{"compound": "CrO3", "space_group": "Ama2, No. 40", "system": "biaxial ε_∥ = +1.6%, (010) plane", "experiment": "CrO3 (Ama2): a = 5.743, b = 8.557, c = 4.789 Å (diffraction, on the paper's own axes); unstrained CrO3 (Ama2): density 2.8 g/cm³", "method": "PBE+D3(BJ)", "lattice constant a [Å]": 5.841, "lattice constant b [Å]": 8.339, "lattice constant c [Å]": 4.859, "density [g/cm³]": 2.807, "mean distance to the nearest neighbour [Å]": 1.627, "shortest distance from Cr to its first shell of neighbours [Å]": 1.581}